Q: What does r2SCAN-L give for EuGe2-type barium disilicide?
A: The calculated band gap is 0.00 eV.
In experiments on BaSi2 (Pnma), the band gap is 1.24 eV (diffuse reflectance).

Task: estimate the evGW0@PBEsol result for CaMg3Se4 in Cm.
Answer: calculated band gap 4.08 eV

Q: What does TASK give for Zn2HgAsI3 in Pm?
A: The calculated band gap is 1.83 eV.

Q: What does PBE0 give for MgVI4 in R-3m (+3.6% uniaxial strain along [11-20]) (remark: doubtful: the k-points may have missed a band edge, or a crossing of bands)?
A: The calculated band gap is 4.36 eV.

Q: What does AM05 give for LaYInZn in F-43m?
A: The calculated band gap is 0.00 eV.

Q: What does DD-PBE0 give for zinc-blende ZnS (+2% equibiaxial strain in (110))?
A: The calculated band gap is 3.13 eV.
In the lab, unstrained ZnS (sphalerite, F-43m) shows a band gap of 3.6 eV.

Q: What does HSE06 give for Sn$_2$GeSi$_5$ in P-42m (uniaxial strain ∥ [110]: +4.5%)?
A: The calculated band gap is 0.41 eV.

Task: estimate the HSE06 result for chalcopyrite copper gallium telluride in I-42d (uniaxial strain ∥ [110]: -1.5%).
Answer: calculated band gap 1.32 eV
Measurements on unstrained CuGaTe2 (chalcopyrite, I-42d) find a band gap of 1.18 eV.

Q: What does DD-RSH-CAM give for ScMoN$_3$ in Ama2 (+3% equibiaxial strain in (100))?
A: The calculated band gap is 1.96 eV.

Task: estimate the MS1 result for CdCo$_3$O$_4$ in P-4m2 (remark: not the ground state).
Answer: calculated band gap 0.00 eV

Q: What does DD-r2SCANH give for Sr$_5$MgS$_6$ in C2/m (+2.4% axial strain along [010] at fixed cross-section)?
A: The calculated band gap is 4.34 eV.

Q: What does sX-LDA give for Be$_2$PN$_3$ in Cmc2$_1$?
A: The calculated band gap is 6.12 eV.